First-principles data

Compound; Symmetry; System; Theory; Remark; Result; experiment
WMo3S8; Pmm2; +1.2% biaxial strain in the (010) plane; PBE+D3(BJ); doubtful; average electron effective mass 0.73 m₀; -
Li2Ag4ZnPb; R-3m; -; DFT (PBE); -; N(E) within ~0.2 eV of EF 0.276 states/eV per atom; -
InScN2; P3m1; -; DFT (PBEsol); -; average electron effective mass 0.20 m₀; -
ruthenium nickel silicide RuNiSi4; R-3m, #166; -; DFT (PBE); -; N(E) within ~0.2 eV of EF 0.352 states/eV per atom; -
Al1 As1 Br1 Cu1; I212121, #24; biaxial ε∥ = -0.8%, (001) plane; DFT (PBE); -; calculated energy gap 1.04 eV; -
Al1 Ga3 N1 P3; R3m, #160; -; DFT (PBEsol); -; "ρ 4.060 g/cm³; avg. NN distance rNN 2.134 Å; a 7.340 Å; lattice constant c 9.023 Å; mean N-site bond distance (CN = 4) 2.034 Å"; -
ordered TiGa0.5Al0.5; Pmm2, #25; [100] axis strained uniaxially by -1.5%; PET-OMat-S (machine-learned potential); -; volume per atom 15.9 Å3/atom; -
ordered Hf0.75Zr0.25N; Imm2, #44; -; DFT (r2SCAN); -; N(E) within ~0.2 eV of EF 0.229 states/eV per atom; -
B2 Ga1 N2 P1; P3m1, #156; using the AlB2N2P cell parameters; DFT (LDA); -; average electron effective mass 0.40 m₀; -
Ge3 S1 Se2; Immm, #71; -; DFT (PBEsol); -; "ρ 5.474 g/cm³; avg. NN distance rNN 2.715 Å; a 3.876 Å; cell parameter along the b axis 5.490 Å; lattice constant c 11.63 Å; mean Ge-site bond distance (CN = 6) 2.743 Å"; -
lanthanum ruthenium aluminum oxide La3RuAl2O9; Cmmm, #65; -; r²SCAN+rVV10; -; net magnetic moment μ 0.03 μ_B/atom; -
barium zirconium niobium oxide Ba2ZrNbO6; P4/mmm, #123; -; DFT (PBE); doubtful: it includes the strain energy of another functional's geometry; E_form -3.03 eV/atom; -
yttrium titanium oxide YTiO3; R-3c, #167; -; SevenNet-l3i5 (machine-learned potential); -; frequency of the lowest Γ-point optical mode (negative values denote imaginary frequencies) -134.2 1/cm; -
hexagonal zinc selenide; -; -; PBE+D3(BJ); without LO-TO splitting; highest Γ-point phonon frequency 217 1/cm; ZnSe (zinc blende, F-43m): highest zone-centre phonon 205 cm⁻¹ (powder, 300 K, Raman scattering)
Ta2WMo2; I4mm; +1.5% biaxial strain in the (001) plane; DFT (PBEsol); -; out-of-plane strain normal to (001) -1.081 %; -
FeNbSe4; -; sheet; DFT (PBE); -; WF 4.77 eV; -